Computed values

1. TlCu$_{4}$Se$_{3}$ (thallium copper selenide) in P4/mmm: revPBE near-Fermi-level density of states (DOS, window half-width ≈ 0.2 eV) 0.442 states/eV per atom
2. intermetallic La$_{3}$Pb in Pm$\bar{3}$m: r²SCAN near-Fermi-level density of states (DOS, window half-width ≈ 0.2 eV) 1.326 states/eV per atom, modulus of rigidity (Hill average) 21.08 GPa, Young's modulus E in the Hill approximation 54.26 GPa, single-crystal elastic constant C11 62.84 GPa, single-crystal elastic constant C12 32.26 GPa, single-crystal elastic constant C44 26.14 GPa
3. AuGaSSe in P3m1: LDA near-Fermi-level density of states (DOS, window half-width ≈ 0.2 eV) 0.210 states/eV per atom, average Fermi velocity 3.081 10⁵ m/s
4. NbW$_{2}$S$_{3}$Se$_{3}$, two-dimensional (2D) nanosheet: GGA-PBE near-Fermi-level density of states (DOS, window half-width ≈ 0.2 eV) 0.439 states/eV per atom
5. BC8 Ge: r²SCAN near-Fermi-level density of states (DOS, window half-width ≈ 0.2 eV) 0.137 states/eV per atom
6. VMnO$_{4}$ (vanadium manganese oxide) in Cmmm: GGA-PBEsol near-Fermi-level density of states (DOS, window half-width ≈ 0.2 eV) 0.487 states/eV per atom, spin polarisation of the electronic states near the Fermi level -28.31 %, maximum local spin moment 2.581 μ_B
7. TaSi (tantalum silicide) in P6$_{3}$/mmc, at 4.5 GPa: GGA-PBE near-Fermi-level density of states (DOS, window half-width ≈ 0.2 eV) 0.813 states/eV per atom
8. Ga$_{2}$S$_{2}$Se in P$\bar{3}$m1: r²SCAN near-Fermi-level density of states (DOS, window half-width ≈ 0.2 eV) 0.288 states/eV per atom
9. intermetallic NbAl in R$\bar{3}$m: GGA-PBE near-Fermi-level density of states (DOS, window half-width ≈ 0.2 eV) 0.738 states/eV per atom, average Fermi velocity 4.688 10⁵ m/s
10. α-MoB$_{2}$ in P6/mmm: r²SCAN near-Fermi-level density of states (DOS, window half-width ≈ 0.2 eV) 0.477 states/eV per atom, average Fermi velocity 6.705 10⁵ m/s, modulus of rigidity (Hill average) 169.7 GPa, Young's modulus E in the Hill approximation 431.3 GPa, single-crystal elastic constant C11 623.3 GPa, single-crystal elastic constant C12 131.5 GPa [experimental value: MoB2 (phase not stated): Young's modulus 569 GPa]
11. Ni$_{3}$Zn$_{3}$Ge$_{2}$ (nickel zinc germanide) in Pmm2: GGA-PBEsol near-Fermi-level density of states (DOS, window half-width ≈ 0.2 eV) 0.388 states/eV per atom
12. TiTaGe$_{4}$ (titanium tantalum germanide) in F222: AM05 near-Fermi-level density of states (DOS, window half-width ≈ 0.2 eV) 0.344 states/eV per atom
13. Sb$_{2}$InP$_{3}$ in P$\bar{6}$m2: LDA near-Fermi-level density of states (DOS, window half-width ≈ 0.2 eV) 0.346 states/eV per atom
14. intermetallic Fe$_{2}$PtCo in Pmmm: revPBE near-Fermi-level density of states (DOS, window half-width ≈ 0.2 eV) 1.024 states/eV per atom, average Fermi velocity 3.070 10⁵ m/s, spin polarisation of the electronic states near the Fermi level -57.08 %, maximum local spin moment 2.708 μ_B
15. intermetallic MnCo$_{3}$ in Pm$\bar{3}$m: r²SCAN near-Fermi-level density of states (DOS, window half-width ≈ 0.2 eV) 0.753 states/eV per atom, average Fermi velocity 3.261 10⁵ m/s, spin polarisation of the electronic states near the Fermi level -58.70 %, maximum local spin moment 3.506 μ_B [experimental value: Co0.75Mn0.25 (alloy, Fm-3m): ordered moment 0.6 μB (for Co, average moment)]
16. C11b MoSi$_{2}$, uniaxial strain ∥ [001]: +2.4%: GGA-PBEsol near-Fermi-level density of states (DOS, window half-width ≈ 0.2 eV) 0.104 states/eV per atom, strain energy 10.77 meV per atom, uniaxial stress σ (positive in tension) 10.55 GPa